Q: What does vdW-DF-cx give for PtNiSi [F-43m]?
A: The atomic volume is 14.5 Å³ per atom.

Task: estimate the GGA-PBE result for RhPt2 [P-3m1] (biaxially strained by +1.5% in the (0001) plane).
Answer: atomic volume 15.4 Å³ per atom

Task: estimate the GGA-PBE result for hexagonal Ni2In [P63/mmc].
Answer: atomic volume 14.2 Å³ per atom
In experiments on Ni2In (P63/mmc), the volume is 13.56 Å³/atom (diffraction).

Task: estimate the r²SCAN result for MgPbO3 [Pnma] (at 5 GPa).
Answer: atomic volume 11.8 Å³ per atom

Task: estimate the GGA-PBEsol result for Cs3Ca2Cl7 [I4/mmm].
Answer: atomic volume 32.9 Å³ per atom

Task: estimate the GGA-PBE result for ordered PbSe0.5Te0.5 [Pm].
Answer: atomic volume 32.9 Å³ per atom

Task: estimate the PET-MAD-S 1.6 (machine-learned potential) result for Ba4PbTi5O15 [P4/mmm] (biaxially strained by +0.75% in the (001) plane).
Answer: atomic volume 12.7 Å³ per atom

Q: What does GGA-PBEsol give for orthorhombic indium(II) sulfide [Pnnm] (biaxially strained by -2.25% in the (001) plane)?
A: The atomic volume is 22.3 Å³ per atom.
Experiment gives unstrained InS (Pnnm) a volume of 23.29 Å³/atom (diffraction).